{"formula": "KCdCl3 (potassium trichlorocadmate)", "sg": "Pm-3m, #221", "case": "Vac_Cd^{0} center, supercell size: 40 atoms", "xc": "TPSS", "calculated largest Eg near the Fermi energy [eV]": 2.741, "calculated ε(lowest unoccupied) − ε(highest occupied) [eV]": 0.000}
{"formula": "RbLuOS", "sg": "R3m", "case": "neutral Rb interstitial, 28-atom cell, from the pure elements", "xc": "GGA-PBE", "formation energy E_f [eV]": 4.65}
{"formula": "AgCo", "sg": "R-3m, #166", "case": "(10-10) surface, 6.2-Å-thick slab", "xc": "BLYP", "work function φ [eV]": 4.15}
{"formula": "WSiO4", "sg": "I41md, #109", "case": "(110) surface, 8.7-Å-thick slab", "xc": "r²SCAN", "calculated direct gap Eg,dir [eV]": 0.652}
{"formula": "Al5AuW2", "sg": "P4/mmm, #123", "xc": "GGA-PBEsol", "electronic DOS in a window of about ±0.4 eV centered on the Fermi energy [states/eV per atom]": 0.303}
{"formula": "SnZrGeSi3N8", "sg": "R3m, #160", "xc": "GGA-PBEsol", "mean atomic volume [Å³ per atom]": 10.3}
{"formula": "rock-salt caesium chloride", "sg": "Fm-3m, #225", "case": "Se_Cl center, 1 in every 16 substituted", "xc": "GGA-PBEsol", "a [Å]": 6.909, "mean distance between the dopant and its 6 nearest neighbours [Å]": 3.533, "volume change per atom [%]": 0.929}
{"formula": "AlBiScLaO6", "sg": "R3, #146", "case": "Zn_Al center, 1 in every 4 substituted", "xc": "GGA-PBE", "a [Å]": 5.782, "unit cell dimension c [Å]": 14.06, "mean distance between the dopant and its 6 nearest neighbours [Å]": 2.103, "volume change per atom [%]": 1.348}
{"formula": "MgCaO4", "sg": "P21/c, #14", "case": "Vac_Mg^{0} center, supercell size: 24 atoms", "xc": "GGA-PBEsol", "net magnetic moment of the simulation cell (spin only) [μ_B]": 2, "largest local spin magnetic moment μ_spin [μ_B]": 0.203}
{"formula": "wurtzite AlN", "sg": "P63mc", "case": "(10-10) surface, 5.4 Å film", "xc": "HSE06+D3(BJ)", "ionization potential (IP) [eV]": 6.52, "experiment": "AlN (P63mc): ionisation energy = 9.5 eV (air-exposed epitaxial film, unchanged after sputter and anneal, synchrotron ARUPS)"}
{"formula": "Al4ZnPd", "sg": "I222, #23", "case": "Ga_Zn center, -1.2% (100) epitaxial strain, dopant fraction 1/4", "xc": "GGA-PBE", "a [Å]": 4.961, "lattice parameter b [Å]": 6.162, "unit cell dimension c [Å]": 6.314, "mean distance between the dopant and its 10 nearest neighbours [Å]": 2.665, "volume change per atom [%]": 0.265}
{"formula": "ordered Hf0.75Zr0.25C", "sg": "Pmmm, #47", "case": "Sc_Zr center, 1 in every 4 substituted", "xc": "r²SCAN", "electronic DOS in a window of about ±0.4 eV centered on the Fermi energy [states/eV per atom]": 0.139}
{"formula": "ScTaO4 (scandium orthotantalate)", "sg": "I-4m2, #119", "case": "F_O center (next to 1 Sc and 2 Ta), 5% F-doped", "xc": "r²SCAN", "calculated largest Eg near the Fermi energy [eV]": 3.473, "calculated ε(lowest unoccupied) − ε(highest occupied) [eV]": 0.000}
{"formula": "InS (indium(II) sulfide)", "sg": "R3m, #160", "xc": "PBE+D3(BJ)", "mean atomic volume [Å³ per atom]": 26.1, "experiment": "InS (Pnnm): volume = 23.29 Å³/atom (diffraction)"}
{"formula": "BiSbSeTe2", "sg": "R3m, #160", "case": "two-dimensional structure, 2-layer-thick film", "xc": "r2SCAN+rVV10", "remark": "doubtful", "EA [eV]": 4.99}
{"formula": "LaCuOTe", "sg": "P4/nmm", "case": "(100) surface, 4.2 Å film", "xc": "GGA-PBE", "average nearest-neighbor distance [Å]": 2.383, "distance between the top and bottom atomic planes of the slab [Å]": 3.350, "minimum distance between any two atoms [Å]": 2.255}